We ran PBEsol+D3 on Ba2AgO2F (R-3m, #166) (remark: doubtful) and found that its hole mass (harmonic mean over directions) is 2.604 m_e.

When NaCl-type scandium monosulphide (+3.6% axial strain along [110] at fixed cross-section) is calculated with r2SCAN, the mean distance to the nearest neighbour is 2.604 Å, the shortest distance from S to its first shell of neighbours is 2.604 Å and the longest distance from S to its first shell of neighbours is 2.652 Å.

When Hf4SiP (I422, #97) is calculated with SevenNet-0 (machine-learned potential), the formation energy is -0.88 eV per atom.

We ran PET-OMAD-S (machine-learned potential) on Nb4Mo (I4/m) and found that its elastic constant C44 is 30.92 GPa, its Poisson's ratio (Hill average) is 0.386, its longitudinal speed of sound in a polycrystal is 4.933 km/s, its transverse speed of sound in a polycrystal is 2.124 km/s and its elastic Debye temperature is 277.5 K.

We ran HSE06 on ZrCo2P2 (P-3m1) and found that its lowest optical phonon at the zone centre (negative if imaginary) is 182.4 cm⁻¹.

When HfPd3 (Pm-3m, #221) is calculated with optB86b-vdW, the calculated band gap is 0.00 eV.

In experiments on BI3 (P63/m) at ambient pressure, the volume is 38.48 Å³/atom (diffraction). We ran r2SCAN+D3(BJ) on BI3 (P63/m) (at 8 GPa) and found that its volume is 27.3 Å³ per atom.

Experiment gives Sr2SiO4 (orthorhombic, Pnma) a density of 4.5 g/cm³ (298 K). When distrontium silicate (Sr2SiO4) (I4/mmm, #139) is calculated with HSE06, the density is 5.289 g/cm³, the mean distance to the nearest neighbour is 2.027 Å, the lattice constant a is 3.703 Å, the lattice constant c is 12.24 Å and the mean distance from the Si site to its 6 nearest neighbours is 1.831 Å.

When Ti2Ru3IrAl2 (I-4m2, #119) is calculated with HSE06, the formation energy is -1.11 eV per atom.

We ran PBEsol+DMFT on wolframite nickel tungsten oxide (remark: not the ground state) and found that its largest lasting moment of a d shell in the paramagnet is 1.837 μB and its largest instantaneous moment of a d shell is 1.886 μB.

When Pb2SnSe3 (Immm, #71) is calculated with LDA, the volume is 26.6 Å³ per atom.

When Ir7Sn (Fm-3m) is calculated with SCAN, the volume is 14.2 Å³ per atom.

When LiNbO3 (trigonal, R3c) is measured, the band gap is 4.2 eV (single crystal). When ilmenite-type lithium metaniobate is calculated with MN15-L, the calculated band gap is 4.65 eV.

When Ti3PdAg2 (P4/mmm, #123) is calculated with PBEsol, the elastic constant C12 is 102.7 GPa, the elastic constant C13 is 116.6 GPa, the elastic constant C33 is 204.9 GPa, the elastic constant C44 is 81.65 GPa, the Poisson's ratio (Hill average) is 0.339 and the longitudinal speed of sound in a polycrystal is 5.063 km/s.

We ran r2SCAN+rVV10 on ordered Hf0.5Ti0.5Se1.25S0.75 (P1, #1) and found that its density is 5.744 g/cm³, its mean distance to the nearest neighbour is 2.510 Å, its lattice constant a is 6.236 Å, its lattice constant b is 7.040 Å, its lattice constant c is 7.071 Å and its mean distance from S to its 3 nearest neighbours is 2.482 Å.

We ran HSE06 on ordered LaNiAs0.5Sb0.25P0.25 (Imm2, #44) and found that its formation energy is -1.21 eV per atom.